crystal, symmetry, theory, result, lab value
cubic sodium monosulfide, -, revPBE, cell length a 6.664 Å, a = 6.526 Å (antifluorite)
calcium subnitride, R-3m, RPBE, cell length a 3.649 Å; length of lattice vector c 19.527 Å, "a = 3.624, c = 19.1 Å (powder diffraction)"
Ag2Mo2O7, P-1, r2SCAN meta-GGA, cell length a 6.070 Å; b-axis length 7.523 Å; length of lattice vector c 7.672 Å; α 111.51 degrees; β angle 92.50 degrees; γ 113.14 degrees, "a = 6.097, b = 7.507, c = 7.678 Å (295 K, powder XRD, on the paper's own axes)"
α-gallium(III) arsenate, -, GGA-PBE, cell length a 5.115 Å; length of lattice vector c 11.631 Å, "a = 4.993, c = 11.366 Å (293 K, diffraction)"